Within HSE06, cubic InIr3 (Pm-3m) is found to have a calculated bandgap energy of 0.0 eV. Measurements on TaGaO4 (P2/c) find a band gap of 4.61 eV (powder, diffuse reflectance). wolframite-type TaGaO4 was studied in DD-RSH-CAM, where its calculated bandgap energy equals 6.4 eV. Within N12-SX, monoclinic ordered Cs0.4Li0.6I (C2/m) is found to have a calculated bandgap energy of 5.0 eV. In2SeI4 (I4/mmm) was studied in HSE06, where its calculated bandgap energy equals 1.5 eV. tetragonal BeMgGe2Sb4 (I-4) was studied in PBEsol (remark: doubtful: the gap is so narrow that the bands may be crossed or inverted), where its calculated bandgap energy equals 0.0 eV. C15 Cr2Nb (+1.6% uniaxial strain along [001], other dimensions held) was studied in AM05, where its calculated bandgap energy equals 0.0 eV. Within evGW0@r2SCAN, K2AlH5 (P4/mmm) is found to have a calculated bandgap energy of 5.1 eV. Ta6GaSb (Pm-3) was studied in WC, where its calculated bandgap energy equals 0.0 eV.